First-principles data

According to DFT (LDA), Cd3 Ga2 O8 Sn1 [Cm] has a CBM effective mass of 0.16 mₑ. At the MACE-MPA-0 (machine-learned potential) level, Br6 K1 Rb1 Se1 [I-4m2] shows a cell volume per atom of 35.2 Å³ per atom. According to GFN1-xTB (tight binding), Co3 Ni1 Si8 [Cmmm] (+3% uniaxial strain along [100]) has a total energy per atom referenced to zero strain of 4.561 meV atom⁻¹ and a uniaxial stress (tension positive) of 3.542 GPa. According to PBE+D4, a freestanding sheet of bismuth sulfide (Bi2S3) has an ionization energy of 6.03 eV. At the MACE-MPA-0 (machine-learned potential) level, Sr2MnCoO6 [P4/mmm] shows an incompressibility of 117 GPa. At the PET-OMat-S (machine-learned potential) level, tungsten phosphide (WP) [Fm-3m] shows an energy relative to the WC-type phase of 765.9 meV atom⁻¹. At the BLYP level, Pb6 S3 Se2 Te1 [P4/mmm] (at 2 GPa) shows a cell volume per atom of 30.3 Å³ per atom. According to DFT-PBEsol, TaP [P-6m2] has a c-axis resistivity scaling figure of merit (ρ0λ) of 39.71 10⁻¹⁶ Ω m². At the DFT-PBEsol level, a sheet of Ge2SSe shows a lattice parameter a of 3.849 angstrom, a b lattice parameter of 4.043 angstrom, an average nearest-neighbor distance of 2.443 angstrom and a vertical height h between the lowest and highest atoms of 2.492 angstrom. At the DFT (r2SCAN) level, Co7 Mg1 O8 [Cm] shows a maximum spin magnetic moment on a single atom of 2.570 μ_B. According to rev-vdW-DF2, ordered Sn0.5Si0.5O2 [Cmmm] (+2.25% shear strain between [001] and [010]) has a CBM effective mass of 0.24 mₑ. According to DFT (LDA), ordered In0.5Al0.5Sb [P-4m2] (at 8 GPa) has a cell volume per atom of 27.2 Å³ per atom. According to DFT-PBEsol, Ba2FeNbO6 [Amm2] has a mean density of states in a window of roughly ±0.2 eV centred on EF of 0.232 states/eV per atom, an electron spin polarization in an energy window around EF of -55.22 % and a maximum spin magnetic moment on a single atom of 3.516 μ_B. At the DFT-PBE level, C2 Pb1 Si2 Sn1 [P3m1] (remark: doubtful: it includes the strain energy of another functional's geometry) shows a formation energy from the elements of 0.57 eV per atom. At the DFT-PBE level, LuTaO4 [P-4m2] (remark: doubtful) shows a CBM effective mass of 0.71 mₑ. According to Tersoff (force field), zinc-blende Si0.5Ge0.5 (-1.5% biaxial strain in the (001) plane) has a total energy per atom referenced to zero strain of 4.678 meV atom⁻¹ and a direction-averaged in-plane stress σip (positive for tension) of -2.380 GPa. According to hybrid DFT (HSE06), ordered RuSi0.25Ge0.75 [R3] has a calculated band gap of 0.61 eV. At the PET-OMat-S (machine-learned potential) level, Co1 Cu1 Ge1 Si1 [Pmc21] (-1.2% uniaxial strain along [010]) shows a cell volume per atom of 13.3 Å³ per atom. According to r2SCAN+rVV10, half-Heusler TaFeSb has a cell volume per atom of 17.2 Å³ per atom. At the PBE+D3(BJ) level, α-Bi2Pd (started as C2/m) shows a calculated band gap of 0.00 eV. When it is measured, the band gap is 0 eV (a metal, no gap). At the DFT-PBE level, TaNbB2 [R-3m] shows a cell volume per atom of 12.2 Å³ per atom. According to DFT-PBE, Ge2 Ir1 Ni1 Pd2 [P-4m2] (-1.2% uniaxial strain along [100]) has a mean density of states in a window of roughly ±0.2 eV centred on EF of 0.416 states/eV per atom, a total energy per atom referenced to zero strain of 0.691 meV atom⁻¹ and a uniaxial stress (tension positive) of -1.055 GPa. At the DFT-PBEsol level, Cu1 N2 Rb1 V1 [P-4m2] shows a lattice parameter a of 3.507 angstrom, a length of lattice vector c of 6.408 angstrom, a theoretical density of 4.803 g/cm³ and an average nearest-neighbor distance of 2.158 angstrom. According to WC, Co1 Fe1 Ni2 [Pmm2] (+0.8% biaxial strain in the (010) plane) has a mean density of states in a window of roughly ±0.4 eV centred on EF of 0.808 states/eV per atom, an electron spin polarization in an energy window around EF of -50.38 % and a maximum spin magnetic moment on a single atom of 2.839 μ_B. According to DFT-PBEsol, Ga1 S4 V1 [Cmmm] (at 10 GPa) has a mean density of states in a window of roughly ±0.2 eV centred on EF of 0.401 states/eV per atom. According to SevenNet-l3i5 (machine-learned potential), strontium titanate (SrTiO3) [P4mm] has a formation energy from the elements of -3.15 eV per atom. When SrTiO3 (Pm-3m) is measured, the formation enthalpy is -398.9 kcal/mol, or -3.46 eV/atom. According to PET-OMat-S (machine-learned potential), beta-iron monoboride [Pnma] (-1% biaxial strain in the (001) plane) has a cell volume per atom of 7.9 Å³ per atom. Measurements on unstrained FeB (Pnma) find a volume of 8.23 Å³/atom (300 K, diffraction). According to DFT-PBEsol, Y2ScAlO6 [P4/mmm] (remark: doubtful) has a hole conductivity effective mass (directional harmonic mean) of 0.706 mₑ. At the AM05 level, Hg5SSe4 [R3m] (remark: doubtful: it includes the strain energy of another functional's geometry) shows a formation energy from the elements of -0.20 eV per atom. At the DFT-PBE level, HfTiN2 [Pmmn] (+1.5% biaxial strain in the (001) plane) shows a cell volume per atom of 11.0 Å³ per atom. At the MACE-MPA-0 (machine-learned potential) level, O1 P1 Pb1 Y1 [P4/mmm] shows a C44 of 24.27 GPa, a Poisson's ratio (Voigt–Reuss–Hill average) of 0.323, an aggregate compressional wave velocity VP of 4.596 km/s, an isotropic aggregate VS of 2.352 km/s and a Debye temperature derived from elastic moduli of 287.0 K. According to DFT-PBEsol, GaAlN2 [P3m1] (-1% biaxial strain in the (0001) plane) has a cell volume per atom of 10.8 Å³ per atom.